First-principles data

Calculations on the (001) surface of NaHg (Cmcm) (10.7 Å film) with PBEsol+D3(BJ) yield an electronic DOS in a window of about ±0.2 eV centered on the Fermi energy of 0.365 states/eV per atom. With r2SCAN, we obtain for Ba2YNbO6 (barium yttrium niobate) (Fm-3m) a calculated minimum direct energy gap of 3.534 eV. In the lab, it shows a band gap of 3.8 eV (powder, diffuse reflectance). Calculations on the scandium gallium oxide ScGa3O6 (R3) with WC yield a V/N of 10 A^3/atom. With PBE, we obtain for a (111) slab of face-centered cubic copper (16.8 Å film) an electronic DOS in a window of about ±0.2 eV centered on the Fermi energy of 0.321 states/eV per atom.